{"compound": "LaNi2P2", "space_group": "I4/mmm", "system": "neutral missing lanthanum atom, 25-atom cell", "method": "rSCAN", "average DOS within approximately ±0.4 eV of the Fermi level [states/eV per atom]": 0.539}
{"compound": "InGaAlAs3", "space_group": "P3m1", "system": "neutral arsenic antisite on the indium site, 24-atom cell", "method": "PBEsol", "avg. 1NN radial relaxation around the defect (+ outward, − inward) [Å]": 0.006, "largest host-atom relaxation distance [Å]": 0.077}
{"compound": "InAlPSb", "space_group": "R3m", "system": "Sn substituting for Sb, 1 in 7", "method": "PBEsol", "average DOS within approximately ±0.4 eV of the Fermi level [states/eV per atom]": 0.159}
{"compound": "CoTe2", "space_group": "P-3m1", "system": "atomically thin sheet, 1 layer", "method": "vdW-DF-C09", "formation energy from the elements [eV per atom]": 0.12}
{"compound": "ordered Ba2MgInSi1.5Ge0.5", "space_group": "Fmm2", "method": "PBEsol", "volume per atom [Å3/atom]": 29.8}
{"compound": "tetragonal PbTiO3", "space_group": "P4mm", "system": "neutral missing oxygen atom (2-fold site), under +0.5% of biaxial strain in the (001) plane, 30-atom cell, from the pure elements", "method": "PBEsol", "remark": "doubtful: it includes the strain energy of another functional's geometry", "formation energy [eV]": 4.87}
{"compound": "BiCrO3", "space_group": "R32", "method": "PBEsol", "volume per atom [Å3/atom]": 12.6, "experimental value": "BiCrO3 (C2/c): volume = 11.77 Å³/atom (80 K, diffraction)"}
{"compound": "MoSiC2", "space_group": "R3m", "method": "PBE", "average DOS within approximately ±0.2 eV of the Fermi level [states/eV per atom]": 0.398, "mean Fermi speed [10⁵ m/s]": 3.028}